First-principles data

DFT (LDA) predicts that t-ZrO₂ (+1% uniaxial strain along [110]) has a ΔE vs. the undeformed cell of 1.554 meV per atom and a uniaxial stress (+ tensile, − compressive) of 4.617 GPa.

DFT-PBEsol gives MnS2 (Fd-3m) (-0.75% uniaxial strain along [111]) a volume of 17.0 Å³/atom. Experimentally, unstrained MnS2 (Pa-3) has a volume of 18.76 Å³/atom (diffraction).

PET-OMAD-S (machine-learned potential) gives Na (#229) a Voigt–Reuss–Hill shear modulus of 2.15 GPa, a Young's modulus (Voigt–Reuss–Hill average) of 5.93 GPa, an elastic tensor component C11 of 8.31 GPa, an elastic tensor component C12 of 7.85 GPa, an elastic tensor component C44 of 6.13 GPa and a Poisson's ratio ν_H in the Hill approximation of 0.377. Experiment gives it a shear modulus of 2.52 GPa (bcc), a Young's modulus of 6.8 GPa (bcc), a C11 of 7.3 GPa (300 K), a C12 of 6.3 GPa (single crystal, 298 K), a C44 of 4.2 GPa (bcc) and a Poisson's ratio of 0.315 (bcc, 90 K).

DFT-PBEsol predicts that BiLaO3 (R3c) (at 5 GPa) has a Voigt–Reuss–Hill shear modulus of 24.53 GPa, a Young's modulus (Voigt–Reuss–Hill average) of 68.00 GPa, an elastic tensor component C11 of 190.2 GPa, an elastic tensor component C12 of 149.1 GPa and an elastic tensor component C13 of 64.73 GPa.

DFT (r2SCAN) predicts that AlSb (F-43m) has a bulk modulus B_0 of 56 GPa. Experimentally, it has a bulk modulus of 58.2 GPa.

PET-OMat-S (machine-learned potential) predicts that Sr2MgIrO6 (Fm-3m) (+2% biaxial strain in the (111) plane) has a volume of 13.0 Å³/atom.

DFT-PBE predicts that RbAgGeF₆ (#156) (+1.6% uniaxial strain along [0001]) has a volume of 17.3 Å³/atom.

PET-OMat-S (machine-learned potential) predicts that Hf3VSi8 (C222) has a frequency of the lowest Γ-point optical mode (negative values denote imaginary frequencies) of 118.8 cm⁻¹.